Computed values

formula; space group; method; result; experiment
Ca2Co2GeN; Immm; r²SCAN; "nearest neighbours (Co–N) 1.75 Å; nearest neighbours (Co–Ge) 2.33 Å; nearest neighbours (Ca–N) 2.54 Å"; -
cubic Na2O; Fm-3m, No. 225; r²SCAN; "gap slope with pressure 77.2 meV/GPa; calculated gap slope with log volume -4.06 eV; calculated least direct gap slope with log volume -4.12 eV; hydrostatic bulk modulus 52.6 GPa"; bulk modulus = 55.6 GPa (synchrotron powder X-ray diffraction in a diamond anvil cell)
orthorhombic Sc5MgAg6; Immm, No. 71; r²SCAN; "permittivity at 633 nm (ε1) -2.7; permittivity at 633 nm (ε2) 8.0"; -
Ti2NbMn; P4/mmm; r²SCAN; mean interband ε2 from 800 to 2500 nm 41; -
Na2LiCaCl5; Cmc21; r²SCAN+rVV10; "electron mass (along a) 0.44 m_e; electron mass (along b) 0.46 m_e; electron mass (along c) 0.47 m_e"; -
orthorhombic LiH2PO4; Pna21, No. 33; r²SCAN; hole mass (along c) 1.8 m_e; -
rhombohedral Lu2Co7; R-3m, No. 166; r²SCAN; "mean Bader basin volume (Lu) 13.9 Å³; mean Bader basin volume (Co) 13.8 Å³"; -
monoclinic SmDyNCl3; C2/m, No. 12; r²SCAN+rVV10; volume 23 Å³/atom; -